DFT results

PBEsol gives monoclinic Hf₂TiC₃ (P2/m, #10) ((001) plane strained biaxially by -1.2%) a calculated electronic band gap of 0.00 eV.

PBEsol predicts that rhombohedral RhCo₃Pt (R3m, #160) has a calculated electronic band gap of 0.00 eV.

PBE gives rhombohedral ordered Sn₀.₁₂₅Ge₀.₁₂₅Si₀.₇₅ (R3m, #160) a calculated electronic band gap of 0.25 eV.

HSE06@PBE gives monoclinic ordered Ga₀.₅Al₀.₅N (Pm, #6) a calculated electronic band gap of 3.79 eV.

PBE+D3(BJ) gives Al3B5N8 (Pm) a calculated electronic band gap of 1.33 eV.

LDA gives rhombohedral Sm₂YCdZn₄ (R-3m, #166) (under uniaxial strain of -1% in the [0001] direction) a calculated electronic band gap of 0.00 eV.

In experiments on unstrained NaNO2 (Imm2), the optical gap is 3.14 eV (293.15 K, optical absorption edge). GW (G0W0@PBE) predicts that orthorhombic sodium nitrite (Imm2, #44) (-3.6% equibiaxial strain in (100), other strain components zero) has a calculated electronic band gap of 6.41 eV.

PBEsol predicts that orthorhombic AgCuCd (Imma, #74) (uniaxially strained by +1.5% along [001], zero transverse strain) has a calculated electronic band gap of 0.00 eV.